Simulation summary

| compound | space group | system | expt. | theory | mean LTC at room temperature (phonon Boltzmann equation, machine-learned force field) [W/(m K)] | largest principal value of the lattice thermal conductivity tensor at room temperature (machine learning interatomic potential, phonon BTE) [W/(m K)] | lowest directional lattice thermal conductivity at room temperature from the Boltzmann transport equation with a machine-learning interatomic potential [W/(m K)] | max-to-min anisotropy ratio of the phonon thermal conductivity at room temperature from BTE calculations with a machine-learned force field | average isotopically pure lattice thermal conductivity at room temperature (BTE, machine-learning potential) [W/(m K)] | average phonon broadening relative to mode frequency at room temperature from the BTE with a machine-learning force field [%] |
|---|---|---|---|---|---|---|---|---|---|---|
| AlFe2V | #123 | temperature: 300 | AlFe2V (Fm-3m): thermal conductivity = 22.8 W/(m K) (polycrystal, 300 K, less the electrons' part, measured total less the Wiedemann-Franz part) | Boltzmann equation in PET-MAD, on a structure that the potential relaxed and DFT didn't | 52.37 | 52.98 | 51.15 | 1.04 | 55.11 | 0.20 |